DFT results

Mg<sub>2</sub>HfSiO<sub>6</sub> (R3, No. 146) by GGA-PBE (remark: without LO-TO splitting) -> highest phonon wavenumber at q = 0 (without LO–TO splitting) 695 cm^-1
W<sub>2</sub>MoS<sub>6</sub> (P3m1, No. 156), +1.5% equibiaxial strain in (0001) by r²SCAN+D3(BJ) -> cell volume per atom 18 Å^3/atom
B2 NiAl by GGA-PBEsol -> elastic tensor component C<sub>44</sub> 127.7 GPa, isotropic Poisson ratio (VRH) 0.305, longitudinal wave speed c<sub>L</sub> in a polycrystal 6.780 km s⁻¹, transverse elastic wave velocity in the polycrystal 3.591 km s⁻¹, Debye temperature from elastic constants 525.1 K; vs experiment: C44 116 GPa, Poisson's ratio 0.318 (ultrasonic pulse-echo)
Mn<sub>2</sub>Fe<sub>5</sub> (R-3m, No. 166) by GGA-PBE (remark: doubtful) -> formation energy 0.1 eV/atom
MnZnTe<sub>2</sub> (R-3m, No. 166) by GGA-PBEsol (remark: doubtful) -> c lattice constant 20.24 angstrom
InSe (Pnnm, No. 58), starting from the P21/c structure by GGA-PBEsol -> ρ 6.355 g/cm³, ⟨d<sub>NN</sub>⟩ 2.647 angstrom, lattice parameter a 4.421 angstrom, b lattice parameter 11.09 angstrom, c lattice constant 4.130 angstrom, min. NN distance for In 2.647 angstrom; vs experiment: InSe (phase not stated): density 5.55 g/cm³
IrCu2Al (R3m) by GGA-PBEsol -> calculated VBM–CBM gap 0.0 eV
2H-CuAlO<sub>2</sub>, uniaxial ε_[0001] = -4.5%, ε<sub>⊥</sub> = 0 by GGA-PBEsol -> min. optical phonon freq. at Γ (imag. as negative) 30.63 cm^-1
AlPO<sub>4</sub> (P6<sub>3</sub>mc, No. 186), under biaxial strain of +2.4% in the (0001) plane, other dimensions fixed by GGA-PBE -> calculated VBM–CBM gap 5.1 eV; vs experiment: unstrained AlPO4 (phase not stated): optical gap 8.1 eV
GaN, uniaxial strain ∥ [1-100]: -2% by PET-OMat-S (machine-learned potential) -> energy difference ΔE with respect to the unstrained lattice 4.421 meV/atom, σ<sub>uniaxial</sub> (tensile > 0) -5.913 GPa
RuIr<sub>4</sub>Co<sub>3</sub> (P2, No. 3) by GGA-PBEsol -> minimum distance from Ir to its nearest neighbors 2.583 angstrom, maximum distance from Ir to its first-shell neighbors 2.684 angstrom
CaFe<sub>3</sub>V<sub>4</sub>O<sub>12</sub> (C2/m, No. 12) by PBE+U -> formation energy -2.3 eV/atom
Li<sub>3</sub>Cu<sub>3</sub>PAs (P3m1, No. 156), uniaxial ε_[1-100] = +2%, ε<sub>⊥</sub> = 0 by GGA-PBEsol -> ⟨d<sub>NN</sub>⟩ 2.395 angstrom, minimum distance from As to its nearest neighbors 2.383 angstrom, maximum distance from As to its first-shell neighbors 2.789 angstrom
BaSrHfZrO6 (Pmmm), on the lattice of BaCaHfZrO6 by HSE06@PBE -> calculated VBM–CBM gap 5.3 eV
PbCaCd<sub>2</sub>O<sub>4</sub> (P4/mmm, No. 123) by GGA-PBEsol -> formation energy -1.3 eV/atom
Ga<sub>3</sub>AlS<sub>6</sub> (Cm, No. 8) by r²SCAN -> calculated lowest direct bandgap 1.629 eV